First-principles data

epsilon-Cu3Sn (Cmcm) | r²SCAN | shear modulus 47 GPa | modulus of elasticity in tension 126 GPa [measured: Cu3Sn (Pmmn): shear modulus = 46.7 GPa (ultrasonic pulse-echo); Cu3Sn (phase not stated): Young's modulus = 132 GPa]
Ba2Ac3AsS4 (I4/mmm) | r²SCAN | shear modulus 33 GPa | modulus of elasticity in tension 85 GPa
TlLaO3 (P6_3cm, #185) | r²SCAN | shear modulus 41 GPa | modulus of elasticity in tension 111 GPa
TaPt5Al (P4/mmm, #123) | r²SCAN | shear modulus 105 GPa | modulus of elasticity in tension 272 GPa